DFT results

La<sub>2</sub>W<sub>2</sub>O<sub>7</sub> in #88 by r²SCAN+U -> E<sub>form</sub> -2.90 eV/atom
Ru<sub>2</sub>InSb<sub>5</sub> in #31 by r²SCAN+rVV10 (remark: the magnetic order is undecided) -> highest magnetic moment on any atom 0.36 μB, volume magnetization μ<sub>0M</sub> 0.04 T, magnitude of the spin polarisation of the Fermi-level density of states 78 %, energy of the lowest non-ferromagnetic order relative to the ferromagnetic state 2 meV per magnetic atom
Bi<sub>4</sub>Te<sub>5</sub> in #12 by r²SCAN+rVV10 -> E<sub>form</sub> -0.25 eV/atom; vs experiment: Bi4Te5 (P-3m1): formation enthalpy = -149.2 kJ/mol (powder, 298 K, EMF of concentration cells)
WSeF<sub>2</sub> in #143 by r²SCAN+U+rVV10 -> atomic volume 17.6 Å3/atom
Ti<sub>3</sub>Mo<sub>2</sub>Mn<sub>4</sub>Al<sub>3</sub>C<sub>6</sub> in #63, j: 0.9, double counting: fixed, bands: r2scan, kelvin: 600 by r²SCAN+DMFT at 600 K with J = 0.9 eV and a fixed double counting -> magnetic-ion PDOS normalized to the total DOS at the poorer DMFT gap edge (0 when the gap is absent or determined by a wide band) 0.00 %
Mn7C in Pmm2 by r²SCAN -> density 6.17 g cm⁻³, energy relative to the most stable decomposition products 37 meV atom⁻¹, atomisation energy per atom 3.79 eV/atom, N(E<sub>F</sub>) 0.49 per eV per atom
MgSiO<sub>3</sub> in #70 by r²SCAN -> net magnetic moment μ 0.00 Bohr magnetons per atom
FeAlBO<sub>4</sub> in #62 by r²SCAN+U -> energy required to liberate one O<sub>2</sub> molecule 6.18 eV per molecule, mass loss as O<sub>2</sub> in the first decomposition step 6.8 %
Mn<sub>4</sub>AlGe in #38 by r²SCAN -> E<sub>form</sub> -0.18 eV/atom
GdIrSi in #198 by r²SCAN -> elastic shear modulus 15 GPa, Young's modulus (Y) 44 GPa
Mg<sub>3</sub>Ni<sub>3</sub>Fe<sub>2</sub>O<sub>9</sub> in #157 by r²SCAN+U -> elastic shear modulus 104 GPa, Young's modulus (Y) 260 GPa
AgGaS<sub>2</sub>(001) in #14 by r²SCAN (remark: perhaps lowered by a distortion) -> surface formation energy 0.35 J/m²
ordered Zr<sub>0.5</sub>Ti<sub>1.5</sub>Mn<sub>3</sub>Co in #156 by r²SCAN -> E<sub>form</sub> -0.18 eV/atom
Co<sub>3</sub>Pd<sub>5</sub> in #129 by r²SCAN -> highest magnetic moment on any atom 2.25 μB, volume magnetization μ<sub>0M</sub> 0.83 T, magnitude of the spin polarisation of the Fermi-level density of states 65 %, energy of the lowest non-ferromagnetic order relative to the ferromagnetic state 11 meV per magnetic atom
Mn<sub>2</sub>FeReO<sub>6</sub> in #146 by r²SCAN+U -> density 6.69 g cm⁻³, energy relative to the most stable decomposition products 55 meV atom⁻¹
Ni<sub>2</sub>Pd<sub>3</sub>Cu<sub>2</sub>Ag in #115, double counting: fixed, bands: r2scan, kelvin: 600 by r²SCAN+DMFT at 600 K with a fixed double counting, paramagnetic -> DMFT bandgap E<sub>g</sub> in the PM phase 0.0 eV, maximum single-axis long-lived local moment of the paramagnetic phase from DMFT 0.57 μB, largest DMFT instantaneous on-site magnetic moment (z component) 1.02 μB
Pd3H2 in R-3c by r²SCAN -> elastic shear modulus 35 GPa, Young's modulus (Y) 96 GPa
BiNbO<sub>4</sub> in #152 by r²SCAN -> atomic volume 20.6 Å3/atom; vs experiment: BiNbO4 (P-1): volume = 13.55 Å³/atom (diffraction)
VO in #57 by the RPA on the spins' coupling (on r²SCAN+U's orbitals) -> energy of antiparallel relative to parallel spins in the random phase approximation -482 meV per magnetic atom
CoHf<sub>2</sub>Se<sub>6</sub> in #164 by optB86b-vdW -> density 7.28 g cm⁻³, N(E<sub>F</sub>) 0.39 per eV per atom
ScAlO<sub>3</sub> perovskite by HSE06 -> theoretical energy gap 4.59 eV
Ni<sub>3</sub>Cu<sub>3</sub>Te in #12 by r²SCAN -> density 8.42 g cm⁻³, energy relative to the most stable decomposition products 26 meV atom⁻¹, atomisation energy per atom 4.02 eV/atom, N(E<sub>F</sub>) 0.67 per eV per atom
galena (PbS) in #225, (311) surface by r²SCAN+rVV10 -> surface formation energy 0.48 J/m²
Cd<sub>2</sub>Sb<sub>2</sub>O<sub>7</sub> in #227 by HSE06 -> theoretical energy gap 2.21 eV
Ta2Mn3Fe in Cmcm by r²SCAN -> bulk elastic modulus 172 GPa
BaZnAs<sub>2</sub>O<sub>5</sub> in #15 by r²SCAN -> net magnetic moment μ 0.00 Bohr magnetons per atom
Pt<sub>2</sub>WO<sub>5</sub> in #166 by r²SCAN -> E<sub>form</sub> -1.16 eV/atom
HB<sub>3</sub>O<sub>5</sub>(100) in #4 by r²SCAN -> ionisation energy 8.75 eV
LuTa<sub>7</sub>O<sub>19</sub>(10-11) in #188 by r²SCAN -> surface formation energy 1.41 J/m²
Ti<sub>2</sub>V<sub>3</sub>N<sub>5</sub>(100) in #12 by r²SCAN -> work function 3.36 eV
LaCo<sub>2</sub>As<sub>3</sub> in #2 by r²SCAN+rVV10 -> atomic volume 18.6 Å3/atom
InAl3O6 in C2/c by HSE06 -> atomic volume 10.4 Å3/atom